First-principles data

At the DFT-PBEsol level, Pb2ZrTiO6 (PZT 50/50) (space group P4mm) shows an energy of formation of -2.5 eV per atom. According to WC, B3 Cr1 Ti1 (space group Cmcm) (in the TiMoB3 lattice) has a net moment of 0.2 μB per atom. According to DFT-PBEsol, vacancy-ordered double perovskite cesium hexachlorostannate (space group Fm-3m) (+2% equibiaxial strain in (001)) has a volume of 32 Å³ per atom. In the lab, unstrained Cs2SnCl6 (Fm-3m) shows a volume of 30.97 Å³/atom (diffraction). According to DFT-PBEsol, TaWAs2 (space group Pmm2) (-3.6% biaxial strain in the (100) plane, other dimensions held) has a lowest optical phonon at the zone centre (negative if imaginary) of 74.42 cm⁻¹. At the DFT (LDA) level, Al1 Fe2 La3 O9 (space group Cmmm) shows a density of states within about 0.4 eV of the Fermi level of 0.300 states/eV per atom, a spin polarisation near the Fermi level of -57.33 % and a largest spin moment on one atom of 2.855 μB. At the DFT-PBEsol level, As3 In4 P1 (space group R3m) shows a volume of 28 Å³ per atom. At the PBE+D3(BJ) level, Hf3Ta2S2Se8 (space group Cm) shows a lattice constant a of 22.05 Å, a lattice constant b of 3.569 Å, a lattice constant c of 8.719 Å, a density of 7.902 g/cm³, a mean distance to the nearest neighbour of 2.579 Å and a β of the conventional cell of 102.6 °. According to DFT (r2SCAN), Hg1 S1 Te1 Zn1 (space group P-4m2) (remark: doubtful: the gap is so narrow that the bands may be inverted) has a mean electron mass of 0.05 electron masses. At the DFT (r2SCAN) level, Mo1 N3 Zr2 (space group P-3m1) shows a volume of 11 Å³ per atom. At the DFT (r2SCAN) level, Mn2Co4SnSb (space group R-3m) shows a net moment of 1.4 μB per atom. In experiments on Co2MnSn0.5Sb0.5 (alloy, Fm-3m), the saturation moment per atom is 1.315 μB (5 K, SQUID). At the DFT-PBEsol level, Ge1 O4 Ti1 (space group F-43m) (in the SiGeO4 lattice) shows a mean electron mass of 3.58 electron masses. According to LAK, Ga1 Pb1 Pt6 (space group P4/mmm) has a density of states within about 0.2 eV of the Fermi level of 0.481 states/eV per atom.